Simulation summary

Formula & Symmetry & System & Functional & Remark & Result & measured \\
\hline
ordered In$_{1.5}$Ga$_{0.5}$BSb$_{3}$ & P3m1, no. 156 & - & PBEsol & - & theoretical band gap 0.00 eV & - \\
In$_{4}$N$_{2}$PSb & P3m1, no. 156 & - & r2SCAN & - & unit-cell parameter a 3.924 Å; mass per unit volume 6.021 g/cm3; mean nearest-neighbor separation 2.339 Å; minimum distance from In to its nearest neighbors 2.168 Å & - \\
CrSi2-type TaGe$_{2}$ & - & - & r2SCAN & - & volume per atom 16.0 Å^3/atom & volume 15.79 Å³/atom (diffraction) \\
V$_{5}$Ge & Cmmm, no. 65 & P = 15 GPa & LDA & - & volume per atom 11.9 Å^3/atom & - \\
Cd$_{6}$ZrO$_{8}$ & Fm$\bar{3}$m, no. 225 & - & vdW-DF2 & - & lowest zone-center optical phonon frequency (negative if imaginary) 44.80 cm^-1 & - \\
KSc$_{2}$FeO$_{6}$ & R$\bar{3}$, no. 148 & at the lattice parameters of KLa$_{2}$FeO$_{6}$ & PBEsol+SOC & - & maximum site-projected spin moment 2.288 μ_B; largest orbital moment magnitude on any atom 0.002 μ_B & - \\
Zr$_{2}$BiSb & R3m, no. 160 & uniaxial strain ε = -0.75% along [0001] & r2SCAN & - & electronic DOS in a window of about ±0.2 eV centered on the Fermi energy 0.287 states/eV per atom; Fermi-surface average of v$_{F}$ 2.925 10⁵ m/s; elastic strain energy 0.321 meV atom⁻¹; σ (uniaxial, tension positive) -0.551 GPa & - \\
FeAlO$_{4}$ & P2$_{1}$/c, no. 14 & at the lattice parameters of RuAlO$_{4}$ & r2SCAN & without LO-TO splitting & maximum zone-center phonon frequency (no LO-TO splitting) 678 cm^-1 & - \\
Mg$_{3}$Pt$_{2}$PdGa$_{3}$ & P$\bar{6}$2m, no. 189 & - & r²SCAN+SOC & - & volume per atom 16.8 Å^3/atom & - \\
Hg1 Li2 S1 Se3 Sn1 & Cm & - & HSE06 & - & theoretical band gap 1.89 eV & - \\
Hf$_{2}$VAu & P4/mmm, no. 123 & - & PBEsol & - & volume per atom 18.0 Å^3/atom & - \\
BaMg2Sb2 & P-3m1 & - & HSE06 & - & theoretical band gap 1.37 eV & - \\
Ba2TlTaO6 & Fm-3m & - & MACE-MPA-0+D3(BJ) (machine-learned potential) & - & E$_{form}$ -2.65 eV atom⁻¹ & - \\
B$_{2}$AsSb & R3m, no. 160 & uniaxial ε_[1$\bar{1}$00] = +3%, ε$_{⊥}$ = 0 & GW (G0W0 from HSE06) & - & theoretical minimum direct energy gap 1.913 eV & - \\
ordered In$_{0.5}$Al$_{0.5}$GaO$_{3}$ & Cm, no. 8 & - & LDA & - & theoretical minimum direct energy gap 2.363 eV & - \\
YRuAl & P$\bar{6}$m2, no. 187 & at the lattice parameters of YRuGa & r2SCAN & - & mean nearest-neighbor separation 2.694 Å; average Al-site bond length (3 nearest neighbors) 2.500 Å & - \\
CuPtSb & F-43m & - & PET-MAD-S 1.6 (machine-learned potential) & without LO-TO splitting & maximum zone-center phonon frequency (no LO-TO splitting) 168 cm^-1 & - \\
ordered In$_{0.5}$Ga$_{0.5}$O & P3m1, no. 156 & - & rVV10 & without LO-TO splitting & maximum zone-center phonon frequency (no LO-TO splitting) 460 cm^-1 & - \\
GeB2Se4 & I422 & - & PBEsol & - & mass per unit volume 5.102 g/cm3; mean nearest-neighbor separation 2.194 Å; unit-cell parameter a 7.010 Å; cell parameter along the c axis 5.433 Å; average Ge-site bond length (8 nearest neighbors) 2.973 Å & - \\
ordered Rb$_{0.5}$Cs$_{0.5}$ScTe$_{2}$ & P$\bar{6}$m2, no. 187 & - & PBEsol+SOC & - & hole eff. mass (directional harmonic avg.) 0.274 m0 & - \\
ordered Hg$_{0.2}$Zn$_{0.8}$Te & R3m, no. 160 & uniaxial strain ε = +3% along [1$\bar{1}$00] & HSE06 & - & volume per atom 30.6 Å^3/atom & - \\
SrCaGe & F-43m & - & r2SCAN & - & mass per unit volume 3.252 g/cm3; mean nearest-neighbor separation 3.215 Å; unit-cell parameter a 7.424 Å; average Ge-site bond length (8 nearest neighbors) 3.215 Å & - \\
anti-ThCr2Si2-type La$_{2}$BiO$_{2}$ & - & (001) in-plane biaxial strain of +1.6%, no out-of-plane cell relaxation & SevenNet-l3i5 (machine-learned potential) & - & elastic strain energy 5.151 meV atom⁻¹; mean in-plane normal stress in the tension-positive convention 2.092 GPa & - \\
CsH$_{2}$As & C2, no. 5 & - & PBEsol & - & volume per atom 22.1 Å^3/atom & - \\
SnSiC$_{3}$ & R$\bar{3}$m, no. 166 & - & optB88-vdW & doubtful: it includes the strain energy of another functional's geometry & E$_{form}$ 0.80 eV atom⁻¹ & - \\
BeCdO2 & I-42d & at 12 GPa & DD-r²SCANH & - & theoretical band gap 4.07 eV & - \\
ordered Hf$_{0.5}$Zr$_{2.5}$Rh$_{2}$Cu & I4mm, no. 107 & ε$_{biax}$ = +4.5% in the (110) plane & HSE06 & - & electronic DOS in a window of about ±0.4 eV centered on the Fermi energy 0.631 states/eV per atom; elastic strain energy 20.92 meV atom⁻¹; mean in-plane normal stress in the tension-positive convention 4.681 GPa & - \\
BaCoCu2O4 & P4/mmm & - & r2SCAN & without LO-TO splitting & maximum zone-center phonon frequency (no LO-TO splitting) 586 cm^-1 & - \\
Ti$_{3}$In & I4/mmm, no. 139 & uniaxial strain ε = +2% along [001] & HSE06 & - & volume per atom 18.1 Å^3/atom & - \\
HfTi3Zn4 & I4/mmm & - & HSE06 & - & volume per atom 16.2 Å^3/atom & - \\
CaScAs & P4/nmm & - & r2SCAN & - & electronic DOS in a window of about ±0.2 eV centered on the Fermi energy 0.661 states/eV per atom; orientationally averaged unscreened plasma frequency 1.677 eV; unscreened plasma energy in the basal plane 1.632 eV; Drude ħω_p (c-axis component) 1.766 eV; orientation-averaged ρλ product 40.00 10⁻¹⁶ Ω m²; ρλ perpendicular to the c-axis 37.11 10⁻¹⁶ Ω m² & - \\
RbLiZnF$_{6}$ & P312, no. 149 & uniaxial strain ε = +1.5% along [0001] & r2SCAN & - & mean transverse strain ε$_{trans}$ -0.419 % & - \\